DFT-PBE gives orthorhombic Cs4ClBr3 (Cmmm, #65) (-1.5% biaxial strain in the (001) plane, other dimensions held) an average nearest-neighbor distance of 3.695 angstrom, a shortest Cl nearest-neighbour distance of 3.676 angstrom and a d_max from Cl to its first coordination shell of 3.676 angstrom.

DFT-PBEsol predicts that hexagonal GaAuMg (P-62m, #189) (+2% biaxial strain in the (11-20) plane) has a cell volume per atom of 17.8 Å^3/atom. Measurements on unstrained GaAuMg (P-62m) find a volume of 17.62 Å³/atom (296 K, diffraction).

PET-OMat-S (machine-learned potential) gives HfZrNi2Al2 (P-62m) a cell volume per atom of 15.8 Å^3/atom.

r2SCAN+D3(BJ) gives tetragonal SeO2 (P41212, #92) a cell volume per atom of 13.9 Å^3/atom. In the lab, SeO2 (P42/mbc) shows a volume of 14.75 Å³/atom (286 K, diffraction).

DFT-PBEsol gives rhombohedral Ni3Co3FeMn (R-3m, #166) a total magnetic moment per atom of 1.38 μB/atom.

rigid-ion Morse (force field) gives SnSiO4 (P2) (+0.8% biaxial strain in the (100) plane) a cell volume per atom of 14.9 Å^3/atom.

PBE+D3(BJ) predicts that trigonal GaIn3Se2S2 (P3m1, #156) (-1% biaxial strain in the (0001) plane) has a cell parameter a of 3.846 angstrom, a unit-cell edge length c of 16.41 angstrom, a density of 5.027 g/cc, an average nearest-neighbor distance of 2.543 angstrom, a shortest S nearest-neighbour distance of 2.525 angstrom and a d_max from S to its first coordination shell of 2.528 angstrom.

AM05 predicts that trigonal PbSi3C4 (P3m1, #156) (+1.5% uniaxial strain along [11-20]) has a strain energy of 2.900 meV/atom and a uniaxial tensile stress (negative in compression) of 4.916 GPa.

PBE+D3(BJ) predicts that rhombohedral PI3 (R-3, #148) has a lowest optical phonon frequency at Γ (imaginary shown as negative) of 39.52 cm^-1, an average ε∞ of 7.213, a mean long-wavelength refractive index of 2.686 and an optical birefringence (extraordinary minus ordinary) of -0.316.

DFT-PBE predicts that monoclinic Hf2ZrSiO8 (P2, #3) has a conduction-band effective mass of 1.27 m_e.

LDA+U gives tetragonal ZnO (P4/nmm, #129) a theoretical Eg of 0.00 eV. Measurements on ZnO (adamantine, P63mc) find a band gap of 3.3 eV (300 K).

DFT (LDA) predicts that alpha-SnO (P4/nmm, #129) (-0.75% biaxial strain in the (001) plane) has a lowest optical phonon frequency at Γ (imaginary shown as negative) of 117.1 cm^-1.